Calculated properties

Crystal, Space group, Method, Remark, Volume per atom [A^3/atom], lab value
hexagonal YCo₃B₂, No. 191, DFT (r2SCAN), -, 11, volume = 11.11 Å³/atom (diffraction)
hexagonal La₃CuGeSe₇, No. 173, r2SCAN0, -, 26, volume = 25.46 Å³/atom (diffraction)
barite-type PbSO₄, -, revTPSS, -, 13, -
B2 HfCo, No. 221, B3LYP, -, 17, volume = 15.84 Å³/atom (diffraction)
tetragonal ErPO₄, No. 141, r2SCAN+D3, -, 12, volume = 11.73 Å³/atom (diffraction)
CsCl-type ErAu, -, revPBE+D3, -, 22, volume = 22.08 Å³/atom (diffraction)
Fe2SiO4, Pnma, BLYP, -, 11, "volume = 10.96 Å³/atom (296 K, diffraction)"
diopside (CaMgSi₂O₆), -, RPBE, -, 12, volume = 10.97 Å³/atom (diffraction)
half-Heusler HfCoSb, -, vdW-DF2, -, 20, -
rhombohedral Na₃Sn₂ClF₆, No. 167, DFT (r2SCAN), -, 17, -
LaOs2, P63/mmc, r2SCAN0, -, 19, LaOs2 (Fd-3m): volume = 19.29 Å³/atom (diffraction)
orthorhombic Re₂O₇, No. 19, B3LYP, it relaxed far from the starting structure, 17, volume = 14.38 Å³/atom (diffraction)
tetragonal MnSn₂, No. 140, HSEsol, -, 21, volume = 20.13 Å³/atom (diffraction)
hexagonal In₂BP₃O₁₂, No. 176, vdW-DF2, -, 13, "volume = 12.42 Å³/atom (293 K, diffraction)"
Mo, -, rev-vdW-DF2, -, 16, volume = 15.58 Å³/atom (diffraction)
L12 PtCu₃, -, vdW-DF2, -, 14, -
B2 TmAu, -, r2SCAN0, -, 22, volume = 21.73 Å³/atom (diffraction)
monoclinic Tl₂Hg₃Se₄, No. 15, revPBE+D3, -, 27, "volume = 27.26 Å³/atom (293 K, diffraction)"
KTP-type RbTiO(PO₄), -, DFT (r2SCAN), -, 14, volume = 14.00 Å³/atom (diffraction)
monoclinic KB₃O₅, No. 14, DFT (r2SCAN), -, 12, -
calcite CaCO3, R-3c, vdW-DF3-opt2, -, 12, volume = 12.24 Å³/atom (diffraction)
ScCl3, R-3, AM05, it relaxed far from the starting structure, 42, "volume = 26.11 Å³/atom (293 K, diffraction)"
orthorhombic Na₂W₂O₇, No. 64, r2SCAN+D4, -, 14, volume = 14.36 Å³/atom (diffraction)
L21 Cu₂NiSn, -, r2SCAN+D3, -, 13, volume = 13.26 Å³/atom (diffraction)
Nb₂SnC MAX phase, -, LAK, -, 16, -
gamma-Si₃N₄, -, revPBE, -, 9, "Si3N4 (P63/m): volume = 10.40 Å³/atom (295 K, diffraction)"
Li4GeS4, Pnma, r2SCANh, -, 19, volume = 18.59 Å³/atom (diffraction)
monoclinic KPb₂Cl₅, No. 14, revPBE+D3, it relaxed far from the starting structure, 28, volume = 27.44 Å³/atom (diffraction)
orthorhombic PrLuSe₃, No. 63, vdW-DF2, -, 29, "volume = 25.67 Å³/atom (193 K, diffraction)"
L12 PdCu3, Pm-3m, revTPSS, -, 12, volume = 12.56 Å³/atom (diffraction)
rhombohedral NaInSe₂, No. 166, revTPSS, -, 24, volume = 23.79 Å³/atom (diffraction)
tetragonal IrO₂, No. 136, AM05, -, 10, volume = 10.68 Å³/atom (diffraction)